Computed values

DFT-HSE06 gives double perovskite Ba2CaTeO6 a volume of 15 A^3/atom. In the lab, B (R-3m) shows a volume of 7.87 Å³/atom (diffraction). DFT-HSE06 gives B (elemental boron) [Pnnm] a volume of 7 A^3/atom. r2SCAN+rVV10 gives Li3Ag2 [P4/mmm] a volume of 16 A^3/atom. In the lab, ZrTe (Pnma) shows a volume of 24.20 Å³/atom (293 K, diffraction). r2SCAN+rVV10 gives MnP-type zirconium monotelluride a volume of 24 A^3/atom.